Calculations on Te8S [C2, monoclinic] (temperature: 600, bands: hse06, carriers: holes, doping: 19) with phonons at Γ and the response to a field (r²SCAN) yield a static relative permittivity supplied to AMSET of 22.0 and a ħω_po of 12 meV. With optB86b-vdW, we obtain for Mo2SiS6 [P-3m1, trigonal] a ΔH_f of -0.84 eV atom⁻¹. With DFT-HSE06, we obtain for YCrO4F [C2/m] a calculated minimum direct band gap of 3.96 eV. With DFT-HSE06, we obtain for Tl2AgAuGe2Te6 [C2/c, monoclinic] a calculated VBM–CBM gap of 0.86 eV. With vdW-DF-cx, we obtain for PaTe5 [Cmcm, orthorhombic] a cell volume per atom of 35.2 A^3/atom. Calculations on Zn3Be2Te5 [C2, monoclinic] with DFT-HSE06 yield a calculated minimum direct band gap of 3.01 eV, a calculated band gap including spin-orbit coupling of 2.48 eV, a ρ of 5.42 g cm⁻³ and an energy relative to competing phases of 13 meV per atom. In experiments on Zn3Be2Te5 (alloy, F-43m), the smallest direct gap is 2.97 eV (film, doped, 295 K, optical absorption edge). With r²SCAN+rVV10, we obtain for Sb2SiO5 [C2/c, monoclinic] a ΔH_f of -2.03 eV atom⁻¹. Calculations on Ni3CuSi4 [Pm] with DFT-r2SCAN yield a shear modulus G of 69 GPa and an elastic modulus of 181 GPa. Calculations on ZnGa2SiAs4 [I-42m, tetragonal] with DFT-r2SCAN yield a shear modulus G of 48 GPa and an elastic modulus of 119 GPa. Calculations on the Rb3KLi2Y2(O2)F10 (100) surface [C2/c, monoclinic] with r²SCAN+rVV10 yield a surface energy of 0.46 J/m^2. Calculations on SrPbCu4O4 [P2/c] with r²SCAN+U (remark: with spin-orbit coupling) yield an energy relative to competing phases of 43 meV per atom. Calculations on diprotactinium pentoxide (Pa2O5) [R-3m, rhombohedral] with DFT-HSE06 yield a calculated VBM–CBM gap of 4.66 eV. Calculations on FeCoNiGa [F-43m] with DFT-r2SCAN yield a ρ of 8.60 g cm⁻³, an energy relative to competing phases of 54 meV per atom, a cohesive energy of 4.48 eV atom⁻¹ and a D(E_F) of 0.45 per eV per atom. With r²SCAN+rVV10, we obtain for Ge4TeSe3 [R3m, rhombohedral] a magnetic moment per atom of 0.00 μB/atom. Calculations on diindium monoxide (In2O) [Pa-3, cubic] with DFT-r2SCAN yield a cell volume per atom of 27.3 A^3/atom. Calculations on the HfNbN2 (10-14) surface [R-3m, rhombohedral] with DFT-r2SCAN yield a surface energy of 1.38 J/m^2.